DFT results

HSE06+D3(BJ) gives SnCdO2 [P1] a calculated largest E_g near the Fermi energy of 2.040 eV and a calculated energy of the lowest unoccupied state relative to the highest occupied state of 2.040 eV. SCAN0 predicts that Pb replacing Zn in B3 ZnO (1 in 16) has a calculated largest E_g near the Fermi energy of 3.165 eV and a calculated energy of the lowest unoccupied state relative to the highest occupied state of 3.165 eV. When undoped ZnO (zinc blende, F-43m) is measured, the band gap is 3.27 eV. HISS predicts that Bi2Cs3Cl9 [P321] has a calculated largest E_g near the Fermi energy of 4.364 eV and a calculated energy of the lowest unoccupied state relative to the highest occupied state of 4.364 eV. Experiment gives Bi2Cs3Cl9 (Pnma) an optical gap of 3.28 eV (the energy of the exciton peak, at room temperature, by spectroscopic ellipsometry, on a single crystal). HSE06 predicts that CoB2O4 [C2/c] (remark: not the ground state) has a calculated largest E_g near the Fermi energy of 3.959 eV, a calculated energy of the lowest unoccupied state relative to the highest occupied state of 3.959 eV and a highest spin magnetic moment among all atomic sites of 2.710 μ_B. r2SCAN+rVV10 gives Au replacing Ag in Ag2BaF8 [I422] (1 in 6) a calculated largest E_g near the Fermi energy of 1.790 eV and a calculated energy of the lowest unoccupied state relative to the highest occupied state of 1.790 eV. optB86b-vdW predicts that a neutral In vacancy (4-fold site) in SnIn4O8 [C2/m] (26-atom cell) has a calculated largest E_g near the Fermi energy of 0.954 eV and a calculated energy of the lowest unoccupied state relative to the highest occupied state of 0.066 eV. HSE06 predicts that a neutral Ga vacancy (site 1 of 2) in Ga4SrO7 [Pmn21] (48-atom cell) (remark: doubtful) has a calculated largest E_g near the Fermi energy of 2.711 eV. HSE06 predicts that a neutral Cd-on-Hg antisite in Cd4HgZnSe6 [P3m1] (48-atom cell) has a calculated largest E_g near the Fermi energy of 1.190 eV and a calculated energy of the lowest unoccupied state relative to the highest occupied state of 1.190 eV. r²SCAN gives Ag replacing Ge in α-cristobalite GeO2 [P41212] (1 in 8) a calculated largest E_g near the Fermi energy of 1.792 eV and a calculated energy of the lowest unoccupied state relative to the highest occupied state of 0.000 eV. In experiments on undoped GeO2 (rutile, P42/mnm), the band gap is 4.68 eV. HSE06 predicts that N replacing Si in cubic BaSi2 (1 in 32) (remark: doubtful) has a calculated largest E_g near the Fermi energy of 0.300 eV. In experiments on undoped BaSi2 (Pnma), the band gap is 1.24 eV (diffuse reflectance). GAM gives Zn3CdS2Se2 [Cm] a calculated largest E_g near the Fermi energy of 1.680 eV and a calculated energy of the lowest unoccupied state relative to the highest occupied state of 1.680 eV. evGW0@r2SCAN predicts that ZnCaTeO5 [C2/c] has a calculated largest E_g near the Fermi energy of 4.633 eV and a calculated energy of the lowest unoccupied state relative to the highest occupied state of 4.633 eV. DD-r2SCANH gives a neutral Rh vacancy in RhAgGeS4 [Imma] (28-atom cell) (remark: doubtful: the moment doesn't fit the electron count, so bands are partly filled on this k-mesh) a calculated largest E_g near the Fermi energy of 0.704 eV, a calculated energy of the lowest unoccupied state relative to the highest occupied state of 0.000 eV, a total spin magnetic moment of the cell of 2 μ_B and a highest spin magnetic moment among all atomic sites of 0.218 μ_B. GGA-PBEsol gives Si replacing As (site 2 of 2) in a sheet of As2O3 (1 in 8) a calculated largest E_g near the Fermi energy of 1.549 eV and a calculated energy of the lowest unoccupied state relative to the highest occupied state of 1.549 eV. HSE06 predicts that CaSrPI [R3m] has a calculated largest E_g near the Fermi energy of 2.417 eV and a calculated energy of the lowest unoccupied state relative to the highest occupied state of 2.417 eV. M08-HX gives MgZn3W4O16 [P2] a calculated largest E_g near the Fermi energy of 7.734 eV and a calculated energy of the lowest unoccupied state relative to the highest occupied state of 7.734 eV.